crystal & space group & case & method & remark & calculated band gap [eV] & experiment \\
\hline
tetragonal perovskite PbTiO$_{3}$ & - & -1.2% [100] uniaxial strain & HSEsol & - & 3.14 & - \\
ordered Hg$_{0.25}$Cd$_{0.75}$S & Cm & at the lattice parameters of HgZn$_{3}$S$_{4}$ & HSE06@PBE & - & 1.68 & - \\
LiTaO$_{3}$ (lithium tantalum oxide) & Cmcm & - & LDA & - & 3.73 & LiTaO3 (R3c): band gap = 4.71 eV (UV absorption edge) \\
Pt-Pd-Au compound PtPdAu$_{2}$ & P2/m & +0.75% [100] uniaxial strain & PBEsol & - & 0.00 & - \\
ordered Ge$_{1.5}$Si$_{1.5}$N$_{4}$ & C2 & - & PBE & - & 2.64 & - \\
hexagonal Na3Sb & P63/mmc & - & r2SCAN & - & 0.99 & band gap = 1.1 eV (α) \\
SnSi$_{3}$CGe$_{3}$ & Cm & - & PBE & - & 0.20 & - \\
LaBiSe2Cl2 & P4mm & - & PW91 & doubtful & 0.79 & - \\
ordered Ba$_{0.5}$Ca$_{0.5}$SnO$_{3}$ & P4/mmm & - & HSE06@PBE & - & 3.05 & - \\
cubic LaAlO$_{3}$ & Pm-3m & +0.75% (001) biaxial strain & GW (G0W0 from PBE) & - & 4.62 & unstrained LaAlO3 (amorphous): band gap = 5.6 eV \\
BiSbS$_{3}$ & R3m & external pressure of 8 GPa & LDA & - & 0.00 & - \\
CaLuScTe2Se2 & P2/m & - & PBEsol & - & 0.44 & - \\
Ti-Co-Ni-Cu compound Ti$_{4}$CoNiCu$_{2}$ & P4mm & - & r2SCAN & - & 0.00 & - \\
CsLiZnF$_{4}$ (cesium lithium zinc fluoride) & P4/mmm & external pressure of 4 GPa & HSE06@PBE & - & 6.41 & - \\
wurtzite BP & P63mc & -0.5% biaxial strain in the (0001) plane & GW (G0W0 from PBE) & - & 1.61 & unstrained BP (zinc blende, F-43m): band gap = 2.0 eV \\
YInTe$_{2}$Cl$_{2}$ & - & two-dimensional structure & PBEsol & - & 1.86 & - \\
Ta$_{3}$VC$_{2}$N$_{2}$ & P3m1 & - & PW91 & - & 0.00 & - \\
cubic CsGeI$_{3}$ & Pm-3m & - & HSE06@PBE & - & 0.92 & CsGeI3 (phase not stated): band gap = 1.6 eV (approximate value) \\
2H-SnS2 & P-3m1 & -3% uniaxial strain along [11-20], other dimensions held & PBEsol+D3(BJ) & - & 1.03 & unstrained SnS2 (hexagonal, P-3m1): band gap = 2.3 eV \\
ordered Cs$_{0.6}$Rb$_{0.4}$Br$_{0.4}$I$_{0.6}$ & I4/mmm & - & r2SCAN+rVV10 & - & 4.22 & - \\
ordered SnMoS$_{0.5}$Se$_{3.5}$ & P3m1 & +1.6% (11-20) biaxial strain & rev-vdW-DF2 & - & 0.00 & - \\
Ta$_{3}$VO$_{10}$ (tantalum vanadium oxide) & Pm & +3% (001) biaxial strain & PBEsol & - & 1.43 & - \\
SnGeBi$_{2}$Te$_{5}$ & Cm & - & PBE & - & 0.00 & - \\
ordered Cd$_{0.25}$Zn$_{0.75}$Te & P-43m & - & r2SCAN0 & - & 2.97 & - \\